DFT results

Sc4Al3N7 [#166], (0001) in-plane biaxial strain of -2%
functional: r2SCAN
volume: 9.8 Å³ per atom

SnSi5C6 [P3m1], +2.4% biaxial strain in the (0001) plane, other dimensions held
functional: PBE+D3
remark: doubtful: it includes the strain energy of another functional's geometry
energy relative to the unstrained cell: 23.20 meV/atom

In3Ga3N4As2 [Cm], +1% biaxial strain in the (001) plane
functional: PBEsol
lattice constant a: 13.58 Å
lattice constant b: 3.572 Å
lattice constant c: 8.684 Å
density: 6.218 g/cm³
mean distance to the nearest neighbour: 2.105 Å
shortest distance from Ga to its first shell of neighbours: 1.931 Å

ordered MoS1.5Se0.5, nanosheet
functional: LDA
remark: doubtful
ionization energy: 5.79 eV

InAlO3 [#161], (0001) in-plane biaxial strain of +1.5%
functional: SevenNet-l3i5 (machine-learned potential)
energy relative to the unstrained cell: 6.281 meV/atom
mean in-plane stress, positive in tension: 6.203 GPa

Ta3VS10 [#99], pressure: 4 GPa
functional: PBE
change in volume: -7.939 %

B2 NiAl, +3.6% strain along the [001] axis, no transverse cell relaxation
functional: PBEsol
calculated band gap: 0.00 eV
experiment: unstrained NiAl (CsCl structure, Pm-3m): band gap = 0 eV (metallic, no gap)

ordered PbS0.75Se0.25 [#12]
functional: r2SCAN
formation energy: -0.67 eV per atom

NbWTa2S3Te3Se2 [#156], (0001) in-plane biaxial strain of -3%
functional: r2SCAN
remark: doubtful: it includes the strain energy of another functional's geometry
energy relative to the unstrained cell: 16.95 meV/atom

ordered Ga0.5Al0.5N [#156], (0001) in-plane biaxial strain of -0.5%
functional: PBEsol
calculated band gap: 2.86 eV

BaNbAsO6 [#149]
functional: HSE06@PBE
calculated band gap: 3.78 eV

ZrGeTe4 [#36]
functional: PBE0@PBE
calculated band gap: 1.28 eV
experiment: optical gap = 0.5 eV (roughly, an indirect gap, at room temperature, from a Tauc plot, on bulk flakes)

tetragonal CuMnAs [P4/nmm], -1.5% biaxial strain in the (001) plane
functional: PBE
density of states within about 0.2 eV of the Fermi level: 0.309 states/eV per atom
largest spin moment on one atom: 3.307 μB
energy relative to the unstrained cell: 2.948 meV/atom
mean in-plane stress, positive in tension: -1.992 GPa
experiment: CuMnAs (tetragonal Cu2Sb type, P4/nmm): ordered moment = 3.6 μB (film, for Mn, 300 K, neutron diffraction)

FeCo2Ni [P-6m2]
functional: PBEsol
mean Fermi velocity: 2.576 10⁵ m/s
spin polarisation near the Fermi level: -61.39 %
largest spin moment on one atom: 2.300 μB

MoPb2 [#180]
functional: PW91
calculated band gap: 0.00 eV

Ag2ZnSnS4 [#121]
functional: SevenNet-0 (machine-learned potential)
bulk modulus: 51 GPa